Calculated properties

Ir2GeSi [P4/nmm] / rSCAN / calculated electronic band gap: 0.00 eV
C6H4N2O4 [P2_1/c], at a pressure of 1.5 GPa / HSE06+D3 / a: 5.450 Å / b: 5.324 Å / c-axis lattice parameter: 11.62 Å / crystallographic density Dx: 1.819 g/cc / mean NN distance: 1.170 Å / min. O–1NN distance: 1.221 Å; vs lab value: C6H4N2O4 (P21/c): a = 5.684 Å (single crystal, single-crystal diffraction, on the paper's own axes)
LiSeAsTe [Cm] / GGA-PBEsol (remark: without LO-TO splitting) / highest optical phonon frequency at Γ: 334 cm-1
Co2PdFe9 [P4/mmm] / GGA-PBEsol / volume per atom: 11.5 Å³ per atom
Pb3SSe2 [P-3m1], biaxially strained by +1.5% in the (0001) plane / PET-MAD-S 1.6 (machine-learned potential) (remark: without LO-TO splitting) / highest optical phonon frequency at Γ: 190 cm-1
InBi4Se7 [P-3m1], biaxially strained by -2% in the (0001) plane / r2SCAN+rVV10 (remark: doubtful: the average over energy may be far from the value at the Fermi level itself, and can even change the other way) / N(E) within ~0.4 eV of EF: 0.225 states/eV per atom
LaTaSbO6 [P312] / SevenNet-l3i5 (machine-learned potential) / ΔEf: -2.51 eV per atom
SnCdGe2As4 [P1] / r2SCAN meta-GGA / N(E) within ~0.4 eV of EF: 0.194 states/eV per atom
CsCl-type MnPd / HSE06 hybrid DFT (remark: not the ground state) / total magnetic moment per atom: 2.43 Bohr magnetons per atom
AuIn2 [Fm-3m], biaxially strained by -1.5% in the (110) plane / HSE06 hybrid DFT (remark: doubtful) / strain energy per atom: 4.037 meV per atom
ZnAlSbSe [R3m], constrained to the CdAlSbSe lattice / HSE06 hybrid DFT / calculated Eg (direct): 0.793 eV
CSe2 [Cmce] / evGW@r2SCAN / calculated electronic band gap: 5.33 eV
C8H4N2 [P2_1/c] / DFT-LDA (remark: doubtful: it includes the strain energy of another functional's geometry) / ΔEf: 0.14 eV per atom
V6Ga2C [P4/mmm] / r2SCAN meta-GGA / ΔEf: -0.35 eV per atom
Pb2BiTaO6 [C2/m], -3% biaxial strain in the (100) plane, other dimensions held / GGA-PBEsol (remark: doubtful) / strain energy per atom: 30.48 meV per atom
Ga2P2SnO8 [P-3], constrained to the In2P2SnO8 lattice / DFT-LDA / calculated electronic band gap: 3.58 eV